According to rev-vdW-DF2, Mg4GeSiO8 (P3m1, no. 156) (-0.8% uniaxial strain along [0001]) has a direction-averaged hole mass mh (harmonic mean) of 2.722 m₀.

According to GW (G₀W₀@PBE), ordered Ge0.375Si0.625 (P3m1, no. 156) (-1% biaxial strain in the (0001) plane) has a computed electronic band gap of 0.67 eV.

At the DFT (PBE) level, zinc-blende GaAs (F-43m) (-1% uniaxial strain along [001]) shows a volume per atom of 23.9 Å³/atom. When unstrained GaAs (F-43m) is measured, the volume is 22.59 Å³/atom (diffraction).

According to r2SCAN meta-GGA, aluminium phosphate (I-4, no. 82) (-2.25% biaxial strain in the (001) plane) has a volume per atom of 14.8 Å³/atom. In experiments on unstrained AlPO4 (I-4), the volume is 12.94 Å³/atom (diffraction).